Calculated properties

Crystal, Space group, Theory, Remark, Atomic volume [Å³ per atom], observed
calcium metavanadate, C2/m, revTPSS, it relaxed far from the starting structure, 16, -
manganese sulfate, Cmcm, PBE+U, -, 13, volume = 12.09 Å³/atom (diffraction)
strontium copper oxychloride, I4/mmm, HSE06+D3, -, 17, volume = 17.63 Å³/atom (diffraction)
bismuth silicon oxide, I23, hybrid DFT (HSE06), -, 16, volume = 15.63 Å³/atom (diffraction)
Co3O4, Fd-3m, r²SCAN+D3, D3 may have made this false, 9, "volume = 9.43 Å³/atom (301 K, diffraction)"
chalcopyrite zinc tin phosphide, I-42d, rev-vdW-DF2, -, 23, -
KGaSnSe4, I222, rev-vdW-DF2, -, 31, -
NbMn2, P63/mmc, vdW-DF3-opt2, -, 13, -
cubic zirconium(IV) nitride, -, hybrid DFT (HSE06), -, 11, volume = 10.94 Å³/atom (diffraction)
iron oxychloride, Pmmn, DFT-PBE, -, 18, volume = 16.47 Å³/atom (diffraction)
KSb5S8, Pc, r²SCAN+D3, -, 26, -
defect chalcopyrite cadmium indium telluride, I-4, BLYP, -, 41, volume = 34.10 Å³/atom (diffraction)